Simulation summary

AM05 predicts that Mg4HgS2Se3 (R3m) has a volume of 26 Å³ per atom. DSH predicts that MgZnO2 (P63mc) (at 6 GPa) has a computed band gap of 5.0 eV. Experimentally, Mg0.5Zn0.5O (alloy) has a band gap of 4.5 eV (film, metastable solid solution). WC gives tetragonal AlAuRh2 (P4/mmm, #123) (remark: without LO-TO splitting) a highest zone-center phonon frequency of 259 cm⁻¹. DFT (r2SCAN) predicts that tetragonal Al6GaBN8 (P-4m2, #115) (under biaxial strain of +1% in the (001) plane) has a volume of 10 Å³ per atom. MACE-MPA-0 (machine-learned potential) gives rhombohedral In2Rh3Sc2 (R-3m, #166) a formation energy of -0.7 eV per atom. DFT (r2SCAN) gives cubic InCsCl3 (Fm-3m, #225) a formation energy of -1.7 eV per atom. DFT (r2SCAN) gives cubic InLa2Si (Fm-3m, #225) a computed band gap of 0.0 eV. DFT (r2SCAN) predicts that YAgGa2Al (I-4m2) (remark: without LO-TO splitting) has a highest zone-center phonon frequency of 271 cm⁻¹. hybrid DFT (HSE06) predicts that MnFe7 (Fm-3m) (on the lattice of MnNi7) has a net magnetic moment of 3.0 μB per atom. LDA (VWN) predicts that tetragonal AgIr2Mg3 (P4/mmm, #123) has a density of states within about 0.2 eV of the Fermi level of 0.335 states/eV per atom. PET-OMat-S (machine-learned potential) gives V5Ru3 (Cmmm) a formation energy of -0.3 eV per atom. DFT (PBEsol) predicts that trigonal Sn2SiGe3 (P3m1, #156) has an elastic Debye temperature of 291.5 K. LAK predicts that orthorhombic TiCd2Se2S2 (Fmm2, #42) has a hole mass (harmonic mean over directions) of 0.949 m_e. DFT (r2SCAN) predicts that monoclinic rubidium silanide (P21/m, #11) has a formation energy of -0.2 eV per atom. DFT (r2SCAN) gives monoclinic calcium metaniobate (C2/m, #12) a formation energy of -3.1 eV per atom. When CaNb2O6 (Pbcn) is measured, the formation enthalpy is -2664 kJ/mol, or -3.068 eV/atom (powder, 298.15 K). PBEsol+DMFT gives T′-phase lanthanum cuprate (-2.25% equibiaxial strain in (100), other strain components zero) a largest lasting moment of a d shell in the paramagnet of 0.173 μB, a largest instantaneous moment of a d shell of 0.748 μB and a mass enhancement of the quasiparticles of 1.580. DFT (r2SCAN) gives orthorhombic InMn2Hf3 (Cmmm, #65) (at the lattice parameters of Hf3Ti2In) a mean distance to the nearest neighbour of 2.992 Å and a mean distance from the Mn site to its 12 nearest neighbours of 3.052 Å. BEEF-vdW predicts that SrCaAuBi (F-43m) has a mean electron effective mass of 0.29 electron masses. r2SCAN+D3(BJ) gives hexagonal VSSe (P63mc, #186) a net magnetic moment of 0.3 μB per atom. DFT (PBEsol) predicts that In6NP2As3 (P3m1) (-1% biaxial strain in the (0001) plane) has an energy relative to the unstrained cell of 1.903 meV/atom and a mean in-plane stress, positive in tension of -1.242 GPa. DFT (PBEsol) gives wurtzite gallium(III) nitride a computed band gap of 1.9 eV. In experiments on it, the band gap is 3.3 eV (0 K, direct). DFT (PBEsol) predicts that hexagonal Al3Ga2ZnMg3 (P-62m, #189) has a formation energy of -0.1 eV per atom. DFT (r2SCAN) gives orthorhombic CuNa2As (Cmcm, #63) (+2% axial strain along [001] at fixed cross-section) a lowest optical phonon at the zone centre (negative if imaginary) of 91.17 cm⁻¹. SevenNet-0 (machine-learned potential) gives tetragonal Ti2Ta2GeSi (P4mm, #99) a formation energy of -0.6 eV per atom. DFT (LDA) predicts that C11b AlCr2 (uniaxially strained by -2% along [100]) has a computed band gap of 0.0 eV. DFT (r2SCAN) gives tetragonal NiZnP (I4/mmm, #139) a resistivity times mean free path, ρλ (along c) of 42.35 10⁻¹⁶ Ω m². DFT (LDA) predicts that orthorhombic Al2Ga3InSb6 (Pmm2, #25) (remark: doubtful: the gap is so narrow that the bands may be inverted) has a hole mass (harmonic mean over directions) of 0.066 m_e. DFT (r2SCAN) predicts that Mg2Be3S2Se3 (R3m) has a hole mass (harmonic mean over directions) of 0.680 m_e. DFT (PBEsol) gives tetragonal AlGaY2N4 (I-4, #82) (at the lattice parameters of In2GaAlN4) (remark: doubtful) a hole mass (harmonic mean over directions) of 1.668 m_e. HSE03 gives tetragonal CoMnTiHf (P4mm, #99) a density of states within about 0.2 eV of the Fermi level of 0.303 states/eV per atom and a mean Fermi velocity of 3.462 10⁵ m/s. DFT (PBEsol) gives hexagonal BeLiP (P63/mmc, #194) an elastic Debye temperature of 676.0 K. PBEsol+DMFT predicts that hexagonal AlNb4SiC2 (P-6m2, #187) has a largest lasting moment of a d shell in the paramagnet of 0.063 μB, a largest instantaneous moment of a d shell of 1.695 μB and a mass enhancement of the quasiparticles of 1.066.